First-principles data

RbInO2 (R3m) (on the lattice of KInO2) was studied in HSE06 hybrid DFT, where its calculated min. direct gap equals 4.213 eV. Within GAM, B11 TiAg (P4/nmm) is found to have a V/N of 18.1 Å³/atom. Measurements on TiAg (P4/mmm) find a volume of 17.17 Å³/atom (diffraction). CsLiPtF6 (P312) was studied in SevenNet-0 (machine-learned potential), where its V/N equals 18.4 Å³/atom. LuCuS2 (P3m1) was studied in DD-RSH-CAM, where its calculated min. direct gap equals 3.682 eV. Within DFT-LDA, rock-salt titanium monocarbide (Fm-3m) (+0.5% uniaxial strain along [110]) is found to have a near-Fermi-level density of states (DOS, window half-width ≈ 0.2 eV) of 0.148 states/eV per atom, a strain energy per atom of 0.338 meV/atom and an applied uniaxial stress (σ > 0 for tension) of 2.256 GPa. NbOFBr2 (C2) was studied in rVV10, where its conduction-band effective mass equals 4.82 mₑ. Mg2ZnIn (Cmmm) was studied in r²SCAN+rVV10, where its average band velocity magnitude at E_F equals 11.19 10⁵ m/s. BaSrH3Br (C2/m) was studied in DFT-LDA, where its V/N equals 18.3 Å³/atom.